orthorhombic Nd2TiO5: calculated and measured properties

Volume: measured: 14.61 Å³/atom (diffraction) | calculated: r²SCANh 14.75 Å³/atom; r²SCAN 14.83 Å³/atom